Relaxed structures from a DFT study of Hf on Si's site in Si2CN4 (Aea2)

They can include metastable forms and reference structures, such as a clean host or a free molecule. Learned potentials proposed many of the starting structures, and made any amorphous part.

A periodic cell (C12HfN48Si23, charge -2), relaxed in DD-RSH-CAM with forces of up to 0.14 eV/Å left:
84
Lattice="10.9346 0 0 5.4673 -6.963 -7.2743 5.4673 6.963 -7.2743" pbc="T T T"
N 19.356 -1.219 -11.955
C 13.695 0.032 -11.867
C 19.161 -0.039 -11.922
N 13.878 -1.146 -11.84
N 18.972 1.138 -11.835
N 13.484 1.207 -11.84
Si 13.202 -4.141 -9.67
Si 10.474 -2.81 -9.7
Si 15.935 -2.801 -9.71
Si 11.477 2.835 -9.693
Si 17.007 2.824 -9.677
Si 7.822 -4.285 -9.648
N 10.833 -1.166 -9.555
C 11.016 0.008 -9.553
Si 14.259 4.144 -9.63
Si 8.762 4.284 -9.612
C 16.474 0.005 -9.464
N 11.208 1.18 -9.519
N 16.205 -1.155 -9.428
N 16.738 1.165 -9.449
N 17.185 -3.76 -9.108
N 8.971 -3.129 -8.952
N 11.726 -3.705 -8.937
N 14.461 -3.248 -8.891
N 12.987 3.22 -8.93
N 7.53 3.26 -8.894
N 10.256 3.71 -8.926
N 15.733 3.661 -8.889
N 10.575 -5.68 -7.462
Hf 5.954 -4.413 -7.276
Si 11.369 -4.273 -7.314
Si 8.835 -2.827 -7.261
Si 7.754 2.789 -7.261
Si 13.088 2.828 -7.257
Si 10.383 4.322 -7.309
N 10.529 5.952 -7.258
Si 14.115 -2.841 -7.236
Si 15.931 3.9 -7.21
N 13.648 -1.212 -7.111
C 8.338 -0.009 -7.104
C 13.488 -0.03 -7.11
N 13.311 1.15 -7.083
N 8.234 1.175 -7.147
N 15.937 -6.173 -6.985
N 8.45 -1.189 -7.023
C 5.236 6.592 -6.927
N 5.509 5.436 -6.813
N 12.945 -3.893 -6.515
N 10.333 -3.131 -6.487
N 6.212 2.929 -6.486
N 11.646 3.35 -6.491
N 14.404 3.631 -6.492
N 8.912 3.781 -6.489
N 7.659 -3.747 -6.432
N 15.593 -3.095 -6.424
Si 13.162 -4.17 -4.824
Si 7.744 -4.087 -4.787
Si 4.897 -2.785 -4.78
Si 10.468 -2.781 -4.827
Si 6.077 2.762 -4.786
Si 11.519 2.871 -4.837
Si 14.249 4.083 -4.838
Si 8.775 4.18 -4.846
N 11.101 1.228 -4.671
N 10.804 -1.137 -4.574
C 10.965 0.045 -4.635
N 5.291 -1.168 -4.523
C 5.513 -0.004 -4.478
N 5.752 1.159 -4.388
N 11.659 -3.771 -4.067
N 6.186 -3.74 -4.095
N 13.073 3.092 -4.088
N 7.578 3.208 -4.067
N 4.838 3.747 -4.096
N 10.284 3.83 -4.098
N 3.41 -3.171 -4.022
N 8.966 -3.158 -4.025
C 8.285 0 -2.155
N 8.062 1.167 -2.2
N 8.525 -1.169 -2.085
N 3.062 -1.077 -2.043
N 2.659 1.182 -1.778
C 3.346 0.069 -1.522
C 4.617 0.115 -0.465

A periodic cell (C12HfN48Si23, charge -4), relaxed in DD-RSH-CAM with forces of up to 0.11 eV/Å left:
84
Lattice="10.9346 0 0 5.4673 -6.963 -7.2743 5.4673 6.963 -7.2743" pbc="T T T"
C 16.449 0.001 -14.308
C 21.422 -0.306 -14.167
C 13.561 0.03 -11.981
N 13.191 1.164 -11.995
N 19.268 -1.23 -11.898
N 13.905 -1.107 -11.929
C 19.115 -0.037 -11.885
N 18.949 1.151 -11.825
Si 13.338 -4.25 -9.765
Si 15.939 -2.783 -9.752
Si 7.755 -4.541 -9.685
Si 10.48 -2.895 -9.7
Si 11.431 2.906 -9.679
Si 16.979 2.888 -9.699
Si 14.248 4.259 -9.714
Si 8.696 4.504 -9.672
N 10.767 -1.18 -9.516
N 16.243 -1.12 -9.464
C 10.932 0.011 -9.515
C 16.497 0.043 -9.497
N 11.092 1.204 -9.488
N 16.756 1.209 -9.487
N 17.173 -3.752 -9.185
N 11.768 -3.814 -8.962
N 9.005 -3.395 -8.947
N 14.45 -3.182 -8.944
N 12.939 3.31 -8.921
N 7.511 3.375 -8.933
N 15.685 3.671 -8.896
N 10.212 3.885 -8.928
Hf 6.111 -4.669 -7.421
Si 11.54 -4.134 -7.274
Si 8.826 -2.861 -7.306
Si 14.258 -2.841 -7.266
N 8.483 -1.172 -7.272
C 8.325 0.008 -7.254
Si 7.711 2.834 -7.318
Si 13.084 2.804 -7.276
C 13.619 -0.028 -7.152
N 8.168 1.195 -7.232
N 13.448 1.152 -7.197
Si 15.866 3.971 -7.232
Si 10.418 4.154 -7.241
N 13.797 -1.202 -7.101
N 11.143 -5.78 -7.041
N 10.824 5.783 -6.958
N 15.635 -6.127 -6.886
N 5.404 5.516 -6.83
N 13.032 -3.799 -6.494
N 15.7 -3.179 -6.477
N 10.343 -3.137 -6.521
N 6.181 3.008 -6.526
N 11.581 3.113 -6.491
N 14.348 3.663 -6.485
N 8.888 3.804 -6.521
N 7.638 -3.681 -6.436
Si 4.916 -2.783 -4.86
Si 8.764 4.202 -4.862
Si 7.679 -4.087 -4.813
Si 13.181 -4.117 -4.802
Si 10.409 -2.708 -4.806
Si 11.391 2.65 -4.761
Si 6.06 2.805 -4.825
Si 14.162 4.036 -4.811
N 5.298 -1.138 -4.658
C 5.532 0.02 -4.571
N 10.576 -1.112 -4.495
N 5.779 1.183 -4.462
N 10.808 1.177 -4.373
N 10.281 3.9 -4.156
N 6.161 -3.692 -4.067
N 11.664 -3.712 -4.089
N 13.012 2.977 -4.128
N 7.523 3.305 -4.103
N 4.792 3.737 -4.105
N 8.963 -3.34 -4.036
N 3.426 -3.106 -4.038
C 10.246 0.053 -4.026
C 9.025 0.073 -2.911
N 8.517 1.226 -2.61
N 8.632 -1.065 -2.397
N 2.962 -0.827 -2.238
C 2.647 0.447 -2.122
N 2.036 1.067 -1.116
